- TlIn2H3F6 (C2/m): DFT-LDA volume per atom 17.7 Å3/atom
- PdNi2Sn (P4/mmm): AM05 E_form -0.24 eV atom⁻¹
- BaMgPtO3 (C2/m): r2SCAN meta-GGA calculated bandgap energy 1.31 eV
- Ti2VMoN2 (Imm2), [001] axis strained uniaxially by -2%: MACE-MPA-0 (machine-learned potential) (remark: without LO-TO splitting) highest Γ-point phonon frequency 590 cm⁻¹
- Sr2SeI2 (P-3m1), cell parameters taken from Sr2TeI2: PET-OMAD-S+D3(BJ) (machine-learned potential) (remark: without LO-TO splitting) highest Γ-point phonon frequency 157 cm⁻¹
- rock-salt potassium fluoride, +1.6% biaxial strain parallel to (111): r2SCAN meta-GGA frequency of the lowest Γ-point optical mode (negative values denote imaginary frequencies) 187.1 cm⁻¹
- CuAu-ordered copper indium disulfide (P-4m2), biaxially strained by +3% in the (110) plane, cell otherwise fixed: DFT-LDA (remark: without LO-TO splitting) highest Γ-point phonon frequency 289 cm⁻¹; vs observed: unstrained CuInS2 (I-42d): highest zone-centre phonon = 328 cm⁻¹ (infrared spectroscopy)
- Na2KAt3 (P-3m1): DFT-LDA volume per atom 36.9 Å3/atom
- PtNi2Si (I4/mcm): optB86b-vdW calculated bandgap energy 0.00 eV
- wurtzite gallium(III) nitride, +1% biaxial strain parallel to (10-10): HSE06 hybrid DFT calculated bandgap energy 3.01 eV; vs observed: unstrained GaN (P63mc): band gap = 3.39 eV (bulk)
- CaAgGaSe2S (P1): HSE06 hybrid DFT crystal density 4.569 g cm⁻³, avg. NN distance rNN 2.463 angstrom, a 6.672 angstrom, lattice parameter b 7.429 angstrom, c-axis length 7.794 angstrom, average distance from the Ca site to its 4 nearest neighbors 2.838 angstrom
- In2NBi (P4/nmm): DFT (PBEsol) crystal density 8.751 g cm⁻³, avg. NN distance rNN 2.449 angstrom, a 4.449 angstrom, c-axis length 8.679 angstrom, first-shell ⟨d⟩ at the In site 2.281 angstrom